Simulation summary

In experiments on unstrained CdCr2S4 (cubic spinel, Fd-3m), the highest zone-centre phonon is 396 cm⁻¹ (single crystal, Raman scattering). According to r2SCAN meta-GGA, spinel CdCr2S4 (space group Fd-3m) (+1% biaxial strain in the (001) plane) (remark: without LO-TO splitting) has a highest zone-center phonon frequency of 383 cm-1.

At the HSE06@PBE level, CdO₂Sn (space group P4mm) shows a calculated band gap of 1.1 eV.

Measurements on unstrained La (Fm-3m) find a volume of 37.13 Å³/atom (diffraction). At the DFT-LDA level, hcp lanthanum metal (space group P6₃/mmc) (+2% biaxial strain in the (0001) plane) shows a volume of 33 Å³/atom.

At the GFN1-xTB (tight binding) level, AsGa₄P₃ (space group Pm) shows a volume of 23 Å³/atom.

According to mBJ, Mn₂O₆TiZr (space group R3) has a largest spin moment on one atom of 4.580 μB.

At the MACE-MPA-0 (machine-learned potential) level, SSc₂Se₂ (space group P6̄m2) shows a volume of 25 Å³/atom.

According to rSCAN, N₂NbTa (space group P3m1) has a density of states within about 0.2 eV of the Fermi level of 0.231 states/eV per atom.

According to r2SCAN meta-GGA, NbO₄Ta (space group P2₁/c) (+1.5% uniaxial strain along [100]) has a density of states within about 0.4 eV of the Fermi level of 0.394 states/eV per atom, an energy relative to the unstrained cell of 1.642 meV/atom and a uniaxial stress, positive in tension of 3.056 GPa.